Simulation summary

* ordered CuSe0.5Te0.5 (space group P-6m2, hexagonal), +1.6% uniaxial strain along [0001]: DFT (PBEsol) lowest optical-branch frequency at the BZ center (negative for an imaginary mode) 89.80 1/cm
* RuRhCo2 (space group Cm), +2% biaxial strain in the (010) plane: TPSS D(E) averaged from about 0.2 eV below to about 0.2 eV above E_F 1.328 states/eV per atom, average v_F 2.678 10⁵ m/s, near-E_F spin polarization -4.51 %, largest on-site spin moment 1.566 μ_B
* zinc-blende Si0.5Ge0.5 (space group F-43m, cubic): PW91 volume per atom 22 Å³/atom
* Cd6S5Se (space group P3m1, trigonal): MACE-MPA-0 (machine-learned potential) volume per atom 27 Å³/atom
* Al3Co (space group P4/mmm, tetragonal): r2SCAN meta-GGA D(E) averaged from about 0.2 eV below to about 0.2 eV above E_F 0.396 states/eV per atom, average v_F 6.268 10⁵ m/s
* ZnCa4O5 (space group I4/mmm, tetragonal): DFT (PBE) a-axis length 3.384 Å, c 23.49 Å, crystallographic density D_x 3.774 g cm⁻³, mean NN distance 2.274 Å, shortest Zn–neighbor distance in the first coordination shell 2.182 Å, longest Zn–X distance (X = first-shell neighbor) 2.393 Å
* AsSbSe3 (space group Pnma, orthorhombic): PBE+D3(BJ) heat of formation -0.2 eV/atom
* Zn2CdMg3O6 (space group Cm, monoclinic), +2% biaxial strain in the (001) plane: DFT (PBEsol) CBM effective mass 0.23 m0
* MnBaPAs (space group I4/mmm, tetragonal), +1.6% biaxial strain in the (110) plane: DFT (PBE) largest on-site spin moment 3.183 μ_B
* zinc-blende ZnSe (space group F-43m), +1% biaxial strain in the (001) plane: GW (G0W0 from PBEsol) calculated direct band gap 1.965 eV; vs observed: unstrained ZnSe (zincblende, F-43m): band gap 2.7 eV (298 K)
* ThAl2 (space group P6/mmm): MACE-MPA-0 (machine-learned potential) heat of formation -0.4 eV/atom; vs observed: formation enthalpy -140 kJ/mol (298 K, direct synthesis calorimetry)
* ZrMnP (space group Pnma): DFT (PBE) a-axis length 6.438 Å, unit-cell edge length b 3.633 Å, c 7.512 Å; vs observed: a = 6.45, b = 3.64 Å (single crystal, single-crystal X-ray analysis, on the paper's own axes)
* KLaZr2O6 (space group Pmm2), on the lattice of KLaTi2O6: DFT (PBEsol) mean NN distance 2.076 Å, mean distance between the zirconium site and the 6 closest atoms 1.972 Å
* GaInPAs (space group P3m1, trigonal), at 3 GPa: GFN1-xTB (tight binding) lowest optical-branch frequency at the BZ center (negative for an imaginary mode) 27.60 1/cm
* Ti2CN (space group C2/m, monoclinic): PET-OMat-S (machine-learned potential) heat of formation -1.4 eV/atom
* strontium aluminum niobate (space group P4/mmm, tetragonal), +0.75% uniaxial strain along [100]: DFT (PBEsol) (remark: doubtful) CBM effective mass 0.40 m0
* Mn2AsPS6, sheet: DFT (PBEsol) (remark: doubtful) electron affinity χ 4.7 eV
* rhombohedral germanium telluride, +1.6% biaxial strain in the (0001) plane: GW (G0W0 from PBE) calculated direct band gap 0.643 eV
* Fe9Co5Ni2 (space group P4/mmm), -3.6% uniaxial strain along [100]: DFT (PBEsol) volume per atom 11 Å³/atom
* In2Pt (space group Fm-3m, cubic): DFT (PBEsol) a-axis length 6.360 Å, crystallographic density D_x 10.97 g cm⁻³, mean NN distance 2.754 Å; vs observed: a = 6.366 Å (cubic), density 10.94 g/cm³ (damiaoite, given as specific gravity)
* alpha-bismuth selenide, -2% biaxial strain in the (0001) plane: PBE+D3(BJ) a-axis length 4.062 Å, c 29.04 Å, crystallographic density D_x 7.861 g cm⁻³, mean NN distance 2.889 Å, shortest Bi–neighbor distance in the first coordination shell 2.848 Å, longest Bi–X distance (X = first-shell neighbor) 3.053 Å; vs observed: unstrained Bi2Se3 (R-3m): density 7.51 g/cm³ (298 K); unstrained Bi2Se3 (rhombohedral, R-3m): a = 4.14, c = 28.701 Å (300 K, hexagonal setting, powder XRD)
* In4TeSeS2 (space group P3m1, trigonal): PBE+D3(BJ) lowest optical-branch frequency at the BZ center (negative for an imaginary mode) 20.49 1/cm
* TiHfSr2O6 (space group P4/mmm, tetragonal), +1% uniaxial strain along [100], other dimensions held: r2SCAN meta-GGA (remark: doubtful) hole conductivity effective mass (directional harmonic mean) 1.252 m0
* NbTi4N5 (space group C2/m, monoclinic): PET-OMAD-S (machine-learned potential) volume per atom 10 Å³/atom
* HgCdMg2Te4 (space group Cm, monoclinic), +1.5% biaxial strain in the (001) plane, other dimensions held: RPBE CBM effective mass 0.10 m0
* B2 lithium auride: DFT (PBEsol) D(E) averaged from about 0.2 eV below to about 0.2 eV above E_F 0.251 states/eV per atom, average v_F 8.709 10⁵ m/s
* B2 InPd, +3% biaxial strain in the (001) plane: LAK volume per atom 19 Å³/atom
* Pd3Pt3GeSi2 (space group Amm2, orthorhombic), +2.4% biaxial strain in the (001) plane, other dimensions held: rSCAN D(E) averaged from about 0.2 eV below to about 0.2 eV above E_F 0.214 states/eV per atom, strain energy E_s 18.68 meV atom⁻¹, ⟨σ_∥⟩ (tension positive) 7.767 GPa
* BiMnMg (space group F-43m, cubic): PET-OMat-S (machine-learned potential) (remark: without LO-TO splitting) highest-frequency Γ mode without LO–TO splitting 201 1/cm
* purple plague (AuAl2), +1.6% uniaxial strain along [001], other dimensions held: EAM (force field) strain energy E_s 0.708 meV atom⁻¹, uniaxial stress (+ tensile, − compressive) 0.708 GPa
* ordered Hf0.6Zr0.4N (space group C2/m, monoclinic), -1% uniaxial strain along [100]: DFT (PBE) D(E) averaged from about 0.2 eV below to about 0.2 eV above E_F 0.330 states/eV per atom, strain energy E_s 1.158 meV atom⁻¹, uniaxial stress (+ tensile, − compressive) -3.057 GPa
* NbVO4 (space group Cmmm, orthorhombic): SevenNet-l3i5 (machine-learned potential) volume per atom 12 Å³/atom